Benchmark for NaLaMgWO6 (C2/m)

Volume
- calculated, r2SCAN: 12.01 Å³/atom
- calculated, HSE06: 11.99 Å³/atom
- expt.: 12.05 Å³/atom (diffraction)